Calculated properties

According to GW (G0W0@PBEsol), ordered Cs$_{0.2}$K$_{0.8}$H (C2/m, no. 12) has a calculated lowest direct bandgap of 5.093 eV. At the evGW0@PBEsol level, Cl$_6$MgRbRh (P312, no. 149) shows a calculated lowest direct bandgap of 4.532 eV. According to GW (G0W0@r2SCAN), MgGa2SiN4 (I-42m) (at 6 GPa) has a calculated lowest direct bandgap of 5.058 eV. According to CAM-B3LYP, AlBa$_2$O$_6$Ta (Fm-3m, no. 225) has a calculated lowest direct bandgap of 8.332 eV. At the DFT-PBEsol level, Mg$_6$O$_3$SSe$_2$ (P1, no. 1) shows a calculated lowest direct bandgap of 1.770 eV. At the DFT-HSE06 level, MgO$_4$Te (I-4, no. 82) (fixed MgSeO$_4$ cell) shows a calculated lowest direct bandgap of 5.192 eV. At the r2SCANh+SOC level, double perovskite Ba$_2$O$_6$SbSc shows a calculated lowest direct bandgap of 5.179 eV. Experiment gives Ba2O6SbSc (Fm-3m) a band gap of 4.2 eV (powder, diffuse reflectance). At the rev-vdW-DF2 level, Lu$_2$Te$_3$ (P2$_1$/m, no. 11) shows a calculated lowest direct bandgap of 0.790 eV. At the DFT-HSE06 level, SSe$_3$Sn$_6$Te$_2$ (Pmm2, no. 25) (fixed Pb$_6$SSe$_3$Te$_2$ cell) shows a calculated lowest direct bandgap of 0.165 eV. According to DFT-HSE06, Ga$_5$NP$_4$ (I-4, no. 82) has a calculated lowest direct bandgap of 2.349 eV. At the DFT-r2SCAN level, ordered AlP$_{0.125}$As$_{0.875}$ (R3m, no. 160) shows a calculated lowest direct bandgap of 2.534 eV. At the DD-r2SCANH level, GaAl4As4Sb (Imm2) shows a calculated lowest direct bandgap of 2.003 eV. According to vdW-DF-cx, ordered W$_{0.5}$Mo$_{0.5}$Se$_2$ (Cm, no. 8) has a calculated lowest direct bandgap of 1.248 eV. As measured, W0.5Mo0.5Se2 (alloy, P63/mmc) has a smallest direct gap of 1.56 eV (optical absorption at room temperature). According to DFT-HSE06, AlInN$_4$Sc$_2$ (Cmmm, no. 65) (-1% (100) biaxial strain) has a calculated lowest direct bandgap of 2.002 eV. According to DFT-HSE06, Li2O (P42/mnm) (-1.2% biaxial strain in the (110) plane) has a calculated lowest direct bandgap of 5.163 eV. At the EV93 level, ordered In$_{0.4}$Al$_{0.6}$P (I-4m2, no. 119) (fixed In$_2$Al$_3$As$_5$ cell) shows a calculated lowest direct bandgap of 1.771 eV.